{"formula": "Bi4AsO4Te", "sg": "Cmmm", "case": "(401) surface", "xc": "r2SCAN meta-GGA", "remark": "perhaps lowered by a distortion", "surface energy [J/m²]": 0.3}
{"formula": "Li8TaNb7O24", "sg": "R3, rhombohedral", "xc": "HSE06 hybrid DFT", "calculated band gap [eV]": 5.0}
{"formula": "ZrSn2O6", "sg": "C2/m, monoclinic", "xc": "r2SCAN meta-GGA", "shear modulus [GPa]": 55, "Young's modulus [GPa]": 146}
{"formula": "C4H11NBr2", "sg": "Pnma, orthorhombic", "xc": "r2SCAN+rVV10", "bulk modulus [GPa]": 14}
{"formula": "HfTiNb4S18", "sg": "Pm, monoclinic", "xc": "r2SCAN meta-GGA", "width of the hyperbolic range of photon energy [eV]": 1.18, "chroma C*": 6, "lightness L*": 66, "redness a*": 2, "yellowness b*": 6, "least plasma energy over polarisations [eV]": 0.71}
{"formula": "Li2PtIn", "sg": "P4/nmm, tetragonal", "xc": "r2SCAN meta-GGA", "mean ε2 of the transitions between bands from 800 to 2500 nm": 33.1, "mean absorption of a small sphere in water from 700 to 1350 nm [μm² per μm³]": 3.7, "mean absorption of a small sphere in water from 400 to 700 nm [μm² per μm³]": 24.2}
{"formula": "FeAl3N4", "sg": "P-43m, cubic", "xc": "r2SCAN meta-GGA", "formation energy [eV per atom]": -1.2}
{"formula": "Ti2Nb2Te", "sg": "P4/nmm, tetragonal", "xc": "r2SCAN+rVV10", "shear modulus [GPa]": 29, "Young's modulus [GPa]": 76}
{"formula": "Ga4SnO8", "sg": "C2/m, monoclinic", "xc": "HSE06 hybrid DFT", "calculated band gap [eV]": 4.1}
{"formula": "Ca2BeH2F4", "sg": "I-42m, tetragonal", "xc": "r2SCAN+rVV10", "density [g/cm³]": 2.37, "energy above competing phases [meV/atom]": 170, "cohesive energy [eV/atom]": 4.56}
{"formula": "YBC", "sg": "Cmcm", "xc": "r2SCAN meta-GGA", "magnetic moment [μB per atom]": 0.0}
{"formula": "MgZrRhGa", "sg": "F-43m", "case": "(100) surface", "xc": "r2SCAN meta-GGA", "surface energy [J/m²]": 1.4}
{"formula": "stishovite (SiO2)", "case": "temperature: 300", "measured": "thermal conductivity = 80 W/(m K) (single crystal, 295 K, time-domain thermoreflectance)", "xc": "r2SCAN meta-GGA", "lattice thermal conductivity along c at 300 K by the Boltzmann equation in r2SCAN [W/(m K)]": 119.31}
{"formula": "CaZnSi", "sg": "P63/mmc, hexagonal", "xc": "r2SCAN meta-GGA", "density [g/cm³]": 3.51, "energy above competing phases [meV/atom]": -54, "cohesive energy [eV/atom]": 3.27, "states at Fermi level [per eV per atom]": 0.14}
{"formula": "C15b Laves phase CaMgNi4", "xc": "r2SCAN meta-GGA", "calculated band gap [eV]": 0.0}
{"formula": "BeTe", "sg": "F-43m", "xc": "r2SCAN with the gap of HSE06, with independent particles", "film's extinction coefficient k at 532 nm": 0.00, "film's refractive index n at 532 nm": 2.76}